DFT results

Task: estimate the DFT-HSE06 result for Gd2CuO4 [I4/mmm, no. 139].
Answer: a-axis lattice constant 3.887 angstrom and unit-cell edge length c 11.860 angstrom
As measured, it has a = 3.892, c = 11.878 Å (295 K, X-ray diffraction).

Task: estimate the revPBE result for IrAs3 [Im-3, no. 204].
Answer: a-axis lattice constant 8.618 angstrom
Measurements on it find a = 8.467 Å.

Q: What does DFT-r2SCAN give for wolframite InTaO4 [P2/c]?
A: The a-axis lattice constant is 4.842 angstrom, the b-axis length is 5.803 angstrom, the unit-cell edge length c is 5.172 angstrom and the lattice angle β is 91.32 °.
As measured, InTaO4 (P2/c) has a = 4.826, b = 5.775, c = 5.155 Å (wolframite, powder XRD, on the paper's own axes).

Q: What does DFT-PBEsol give for TlBiTe2 [R-3m, no. 166]?
A: The a-axis lattice constant is 4.501 angstrom and the unit-cell edge length c is 23.095 angstrom.
As measured, it has a = 4.527 Å (X-ray diffraction).

Q: What does rVV10 give for CsCuZrS3 [Cmcm, no. 63]?
A: The a-axis lattice constant is 3.814 angstrom, the b-axis length is 15.343 angstrom and the unit-cell edge length c is 9.917 angstrom.
In experiments on it, a = 3.781 Å (single crystal, 293 K, single-crystal X-ray diffraction, on the paper's own axes).

Task: estimate the DFT-r2SCAN result for IrSe2 [Pnma, no. 62].
Answer: a-axis lattice constant 21.139 angstrom, b-axis length 3.761 angstrom and unit-cell edge length c 5.979 angstrom
In the lab, it shows a = 20.94, b = 3.74, c = 5.93 Å (diffraction, on the paper's own axes).

Q: What does DFT-PBE give for KAg2SbS4 [I-42m]?
A: The a-axis lattice constant is 6.784 angstrom and the unit-cell edge length c is 9.256 angstrom.
As measured, it has a = 6.886, c = 8.438 Å (diffraction).

Task: estimate the r2SCAN+rVV10 result for orthorhombic CaSnO3.
Answer: a-axis lattice constant 5.671 angstrom, b-axis length 7.871 angstrom and unit-cell edge length c 5.498 angstrom
Experimentally, it has a = 3.92 Å (perovskite, cubic or pseudocubic perovskite cell, on the paper's own axes).